Computed values

[DFT (r2SCAN)] NaO2 (space group Pnnm) (remark: without LO-TO splitting): highest zone-center phonon = 1233 cm⁻¹; vs experimental value: highest zone-centre phonon 1163 cm⁻¹ (Raman scattering)
[DFT (r2SCAN)] GaSi3C3N (space group Pm): rms displacement at 298 K (Ga, a) = 0.054 Å, rms displacement at 298 K (Ga, b) = 0.055 Å, rms displacement at 298 K (Ga, c) = 0.053 Å, rms displacement at 298 K (Si, a) = 0.050 Å, rms displacement at 298 K (Si, b) = 0.049 Å, rms displacement at 298 K (Si, c) = 0.050 Å
[HSE06 + SOC] β-zinc pyrovanadate, hole-type charge carriers: Seebeck coefficient at 600 K (doping 1e+18 per cm³) = 747 μV/K, Seebeck coefficient at 600 K (doping 1e+19 per cm³) = 548 μV/K, Seebeck coefficient at 600 K (doping 1e+20 per cm³) = 352 μV/K, Seebeck coefficient at 600 K (doping 1e+21 per cm³) = 167 μV/K
[r2SCAN + SOC] BaSeF6 (space group #166), electrons in the conduction band: Seebeck coefficient at 600 K (doping 1e+18 per cm³) = -786 μV/K, Seebeck coefficient at 600 K (doping 1e+19 per cm³) = -587 μV/K, Seebeck coefficient at 600 K (doping 1e+20 per cm³) = -390 μV/K, Seebeck coefficient at 600 K (doping 1e+21 per cm³) = -195 μV/K